Formula; Space group; Case; Method; Result; experimental value
CdI2-type SiS2; P-3m1; Se substituting for S, 2.08% Se; HSE06+D3; "lattice constant a 3.261 Å; lattice constant c 5.982 Å; mean distance from the doped site to its 3 nearest neighbours 2.409 Å; change in volume per atom 0.495 %"; -
magnesium metagermanate ilmenite; -; Co dopant on a Ge site, 1 in every 14 substituted; DFT (r2SCAN); "lattice constant a 4.950 Å; lattice constant c 13.74 Å; mean distance from the doped site to its 6 nearest neighbours 1.960 Å; change in volume per atom 0.225 %"; -
In₅RhYb; No. 123; -; DFT (r2SCAN); "lattice constant a 4.621 Å; lattice constant c 7.452 Å"; a = 4.604, c = 7.447 Å (single crystal, single-crystal X-ray diffraction)
Au₈Pd₄Ca; No. 12; -; DFT (r2SCAN); "lattice constant a 10.76 Å; lattice constant b 9.200 Å; lattice constant c 5.581 Å"; -
Al₂NiRh; No. 123; -; DFT (r2SCAN); "lattice constant a 4.024 Å; lattice constant c 9.353 Å"; -
Ge₅Si₂C; No. 6; Al dopant on a Ge site (site 4 of 5), 5% Al substitution; DFT (r2SCAN); "lattice constant a 6.528 Å; lattice constant b 3.771 Å; lattice constant c 6.628 Å; mean distance from the doped site to its 4 nearest neighbours 2.413 Å; change in volume per atom 0.222 %"; -
rock-salt LuBi; Fm-3m; Si substituting for Bi, 25% Si; DFT (r2SCAN); "lattice constant a 6.091 Å; mean distance from the doped site to its 6 nearest neighbours 3.046 Å; change in volume per atom -5.503 %"; -
PtMo₅Nb₆; No. 12; -; DFT (r2SCAN); "lattice constant a 7.879 Å; lattice constant b 13.65 Å; lattice constant c 4.550 Å"; -
V₂TiHfGe₂; No. 107; Nb dopant on a vanadium site, 1 in every 10 substituted; DFT (r2SCAN); "lattice constant a 3.668 Å; lattice constant c 14.22 Å; mean distance from the doped site to its 8 nearest neighbours 2.676 Å; change in volume per atom 1.186 %"; -
TlBC₄N₄ (thallium tetracyanoborate); No. 15; -; hybrid DFT (HSE06); "lattice constant a 7.233 Å; lattice constant c 14.84 Å"; -
Al₅Ga₃N₇P; No. 156; Si dopant on an Al site (site 2 of 5), 1 in every 15 substituted; DFT (PBEsol); "lattice constant a 3.191 Å; lattice constant c 21.25 Å; mean distance from the doped site to its 4 nearest neighbours 1.805 Å; change in volume per atom -0.391 %"; -
Al₃AuY₄; No. 123; -; DFT (r2SCAN); "lattice constant a 3.606 Å; lattice constant c 14.41 Å"; -
AuEuAs; No. 194; -; DFT (PBEsol); "lattice constant a 4.417 Å; lattice constant c 7.997 Å"; a = 4.445, c = 8.285 Å (Ni2In type, powder, X-ray diffraction)
NbLuSr₂O₆ double perovskite; -; -; DFT (r2SCAN); "lattice constant a 5.774 Å; lattice constant b 5.826 Å; lattice constant c 10.00 Å"; a = 5.781, b = 5.81 Å (powder, synchrotron X-ray diffraction, on the paper's own axes)
low-cristobalite AlPO4; C2221; Si substituting for Al, 1 in 4; DFT (r2SCAN); "lattice constant a 7.149 Å; lattice constant b 7.150 Å; lattice constant c 7.091 Å; mean distance from the doped site to its 4 nearest neighbours 1.624 Å; change in volume per atom 2.760 %"; -
hcp Al; P63/mmc; -; DFT (r2SCAN); "lattice constant a 2.820 Å; lattice constant c 4.637 Å"; -
Zr₃O; No. 167; -; DFT (r2SCAN); "lattice constant a 5.657 Å; lattice constant c 15.59 Å; density 6.680 g/cm³; mean distance to the nearest neighbour 2.271 Å; mean distance from Zr to its 2 nearest neighbours 2.271 Å"; a = 5.63, c = 15.592 Å (diffraction)
GaHf₂C; No. 160; Ge dopant on a Ga site, 1 in every 7 substituted; DFT (r2SCAN); "lattice constant a 3.268 Å; lattice constant c 21.00 Å; mean distance from the doped site to its 13 nearest neighbours 3.170 Å; change in volume per atom -0.422 %"; -
rock-salt MgSe; Fm-3m; -; DFT (PBEsol); "lattice constant a 5.448 Å; density 4.243 g/cm³; mean distance to the nearest neighbour 2.724 Å; mean distance from Se to its 6 nearest neighbours 2.724 Å"; a = 5.46 Å (rock salt, 300 K, X-ray diffraction), density 4.21 g/cm³ (rock salt)
Mo₃Ta₄; No. 139; -; DFT (r2SCAN); "lattice constant a 3.225 Å; lattice constant c 22.63 Å"; -
Hf₃S₄Se₂; -; vanadium dopant on a Hf site in a sheet, 1 in every 12 substituted; DFT (r2SCAN); "lattice constant a 6.351 Å; height between the outermost atoms 3.036 Å; mean distance from the doped site to its 6 nearest neighbours 2.474 Å; change in area per atom -1.322 %"; -
V₂PdTe₆; -; W dopant on a vanadium site in a sheet, 1 in every 6 substituted; DFT (PBEsol); "lattice constant a 3.259 Å; lattice constant b 19.85 Å; height between the outermost atoms 4.163 Å; change in area per atom 0.865 %"; -
Ga₃BAs₄; No. 156; -; DFT (r2SCAN); "lattice constant a 3.846 Å; lattice constant c 12.80 Å"; -
KCeS2; R-3m; La substituting for Ce, 1 in 7; DFT (PBEsol); "lattice constant a 4.163 Å; lattice constant c 21.72 Å; mean distance from the doped site to its 6 nearest neighbours 2.873 Å; change in volume per atom 0.893 %"; -